First-principles data

Q: What does DFT-r2SCAN give for tetragonal PbCaBa2F8 in P4/mmm?
A: The ΔE_f is -3.76 eV per atom.

Task: estimate the r²SCAN+U+rVV10 result for rhombohedral MnAgBr3 in R-3.
Answer: ΔE_f -0.90 eV per atom

Q: What does DFT-HSE06 give for hexagonal LaO3H3?
A: The ΔE_f is -2.02 eV per atom.
In experiments on it, the formation enthalpy is -1410 kJ/mol (298.15 K).

Task: estimate the DFT-r2SCAN result for monoclinic HfYF7 in P21.
Answer: ΔE_f -4.25 eV per atom

Task: estimate the DFT-r2SCAN result for tetragonal Bi2BaLi2 in P4/nmm.
Answer: ΔE_f -0.83 eV per atom

Task: estimate the DFT-HSE06 result for rhombohedral SnIn2CaO6 in R3.
Answer: ΔE_f -1.94 eV per atom

Task: estimate the DFT-r2SCAN result for rhombohedral ScP3O9 in R32.
Answer: ΔE_f -2.63 eV per atom

Q: What does DFT-r2SCAN give for trigonal Th2GeON in P3m1?
A: The ΔE_f is -2.10 eV per atom.

Q: What does DFT-r2SCAN give for orthorhombic MoTi2B4 in Imm2?
A: The ΔE_f is -0.96 eV per atom.

Q: What does DFT-r2SCAN give for orthorhombic GaSbO4 in Pnc2?
A: The ΔE_f is -1.77 eV per atom.

Task: estimate the DFT-r2SCAN result for LaAcIn in P63/mmc.
Answer: ΔE_f -0.43 eV per atom

Task: estimate the DFT-r2SCAN result for tetragonal TlLiS2 in I4/mcm.
Answer: ΔE_f -0.54 eV per atom

Q: What does DFT-r2SCAN give for cubic PbIrTi6 in Pm-3?
A: The ΔE_f is -0.35 eV per atom.

Task: estimate the DFT-r2SCAN result for cubic Pt4UGe12 in Im-3.
Answer: ΔE_f -0.32 eV per atom

Q: What does DFT-r2SCAN give for rhombohedral SnCdF6 in R-3?
A: The ΔE_f is -2.65 eV per atom.

Q: What does DFT-r2SCAN give for orthorhombic Tl2Te3 in Pbam?
A: The ΔE_f is -0.20 eV per atom.
Experiment gives Tl2Te3 (C2/c) a formation enthalpy of -90.2 kJ/mol (at 298 K, by electromotive force measurements).

Q: What does r²SCAN+rVV10 give for RbAt in Fm-3m?
A: The ΔE_f is -1.51 eV per atom.

Q: What does DFT-r2SCAN give for tetragonal BeCd2Si2O7 in P-421m?
A: The ΔE_f is -2.44 eV per atom.

Q: What does DFT-PBE give for rhombohedral InMg2Li2 in R-3m?
A: The ΔE_f is -0.18 eV per atom.

Task: estimate the r²SCAN+rVV10 result for rhombohedral Al2Zn3Te6 in R3.
Answer: ΔE_f -0.53 eV per atom

Q: What does DFT-r2SCAN give for Ba(SCN)2 in C2/c?
A: The ΔE_f is -0.56 eV per atom.

Task: estimate the DFT-r2SCAN result for hexagonal Pd2Na in P6/mmm.
Answer: ΔE_f 0.02 eV per atom

Task: estimate the DFT-r2SCAN result for LaCuTeS in P21/c.
Answer: ΔE_f -1.50 eV per atom

Q: What does DFT-r2SCAN give for tetragonal AuSc2Si2 in I4/mmm?
A: The ΔE_f is -0.50 eV per atom.